First-principles data

CuCaB (space group P-6m2, No. 187); N12 (remark: doubtful: it relaxed to a cell whose proportions differ from the given one's by over 8%); heat of formation 0.28 eV/atom
V2In (space group I4/mmm); DFT-PBEsol (remark: without LO-TO splitting); highest phonon wavenumber at q = 0 (without LO–TO splitting) 297 1/cm
Si₂SSe₃ (space group Cm, No. 8); DFT (LDA); average electron effective mass 0.60 m0
Zn₃Rh₂PtZr₃ (space group P-62m, No. 189); DFT-PBEsol; electronic density of states near the Fermi level (within about 0.2 eV) 0.700 states/eV per atom; Voigt–Reuss–Hill shear modulus 47.21 GPa; VRH-averaged elastic modulus E 128.9 GPa; elastic constant C11 227.4 GPa; elastic constant C12 135.7 GPa; elastic constant C13 137.9 GPa
GaNbF₆ (space group P312, No. 149), +0.8% (0001) biaxial strain; DFT-PBEsol; theoretical density 3.058 g/cm3; average nearest-neighbor distance 1.992 Å; smallest first-neighbour distance of fluorine 1.906 Å; longest F bond length in the first coordination shell 1.906 Å; strain perpendicular to the (0001) plane -0.757 %
Cd₂CaK₂Te₄ (space group C2/m, No. 12); PBEsol+D3; average electron effective mass 0.18 m0
wurtzite CdS (space group P63mc), +1% uniaxial strain along [0001]; DFT-r2SCAN; energy difference ΔE with respect to the unstrained lattice 0.427 meV/atom; uniaxial stress (+ tensile, − compressive) 0.653 GPa
Al₃Rh₂IrRu₃Ti₃ (space group Imm2, No. 44); optB88-vdW (remark: doubtful: it includes the strain energy of another functional's geometry); heat of formation -0.97 eV/atom
L12 CuAu₃, (110) plane strained biaxially by +2%, remaining dimensions unchanged; DFT-r2SCAN; average nearest-neighbor distance 2.836 Å; smallest first-neighbour distance of gold 2.836 Å; longest Au bond length in the first coordination shell 2.893 Å
Co₃Ag₃Se₅S (space group Cm, No. 8); DFT-HSE06 (remark: doubtful: the cell and its end members may not have kept one structure); enthalpy of mixing ΔH_mix from the R-3m end members AgCoS₂ and AgCoSe₂ 6.143 meV/atom
SnSi2Ge4C (space group Pm); GFN1-xTB (tight binding); mean atomic volume 21.2 A^3/atom
MoSi2-type AlAu₂, +0.5% (001) biaxial strain; SOGGA (remark: without LO-TO splitting); highest phonon wavenumber at q = 0 (without LO–TO splitting) 206 1/cm
Nb₂Ta₂CN (space group P3m1, No. 156); DFT-PBEsol; heat of formation -0.79 eV/atom
RhIrBaO₆ (space group P312, No. 149), under uniaxial strain of -0.5% in the [0001] direction; DFT-HSE06 (remark: doubtful); calculated energy gap 0.47 eV
rock salt PbTe; SG4; calculated energy gap 0.60 eV [experiment: band gap = 0.31 eV (cubic, 298 K)]
VTaNb₂C₄ (space group R-3m, No. 166); MACE-MPA-0 (machine-learned potential); lowest zone-center optical phonon frequency (negative if imaginary) 103.0 1/cm
CuPdCa₂ (space group Fm-3m, No. 225); DFT-PBEsol; heat of formation -0.32 eV/atom
ScBa₂O₃F (space group P4/nmm, No. 129), under uniaxial strain of -2.4% in the [001] direction; vdW-DF-C09; energy difference ΔE with respect to the unstrained lattice 3.651 meV/atom; uniaxial stress (+ tensile, − compressive) -2.994 GPa
MnMgSi (space group P4/nmm, No. 129); DFT-r2SCAN; mean atomic volume 15.7 A^3/atom
Ga₃RuFe₂ (space group P4/mmm, No. 123); DFT-HSE06 (remark: doubtful: it relaxed to a cell whose proportions differ from the given one's by over 8%); mean atomic volume 13.8 A^3/atom
GeSi₄C (space group Imm2, No. 44); vdW-DF3-opt1; mean atomic volume 17.2 A^3/atom
SnPbSSe (space group R3m, No. 160), (0001) plane strained biaxially by +2.4%, remaining dimensions unchanged; PBE0-1/3 (remark: doubtful: the cells may differ in a second way, such as a distortion that only some of them made, so their differences needn't come from the stated change); calculated energy gap 1.61 eV
CaSrSb₂O₄Cl₂ (space group Amm2, No. 38); DFT-PBEsol; θD^el 264.8 K
BaMgLa2O5 (space group Immm); MACE-MPA-0 (machine-learned potential); mean atomic volume 15.8 A^3/atom
rutile MgF₂, [001], [110] shear strain component = +4.5%; PET-MAD-S 1.6 (machine-learned potential); lattice thermal conductivity (κxx + κyy + κzz)/3 at 300 K 21.15 W/m·K; in-plane (⊥ c) lattice thermal conductivity at 300 K 17.58 W/m·K; κph ∥ c at 300 K 28.30 W/m·K; average lattice thermal conductivity of the isotopically pure crystal at 300 K 21.48 W/m·K [experiment: unstrained MgF2 (P42/mnm): thermal conductivity = 14.6 W/(m K) (329 K), thermal conductivity = 21 W/(m K) (single crystal, in the basal plane); unstrained MgF2 (rutile, P42/mnm): thermal conductivity = 21 W/(m K) (single crystal, along c, 300 K)]
Ca2HfZrP4 (space group P2/m); PET-OMat-S (machine-learned potential); lowest zone-center optical phonon frequency (negative if imaginary) 88.29 1/cm
NbMo4Si (space group Amm2), +2% uniaxial strain along [001]; DFT-r2SCAN; lattice constant a 3.215 Å; cell length b 4.306 Å; cell length c 13.44 Å; theoretical density 9.010 g/cm3; average nearest-neighbor distance 2.686 Å; smallest first-neighbour distance of silicon 2.688 Å
CaBa₂S₃ (space group P-3m1, No. 164); HISS; calculated energy gap 3.43 eV
AgScMg₂ (space group P4/mmm, No. 123); DFT-HSE06; electronic density of states near the Fermi level (within about 0.4 eV) 0.501 states/eV per atom
r-BN; rev-vdW-DF2; mean atomic volume 8.9 A^3/atom [experiment: BN (F-43m): volume = 5.91 Å³/atom (diffraction)]
GaAlZn₃CdNa₂Te₈ (space group P1, No. 1); DFT-r2SCAN; heat of formation -0.64 eV/atom
InSc₃O (space group Pm-3m, No. 221); DFT-HSE06; electronic density of states near the Fermi level (within about 0.2 eV) 0.497 states/eV per atom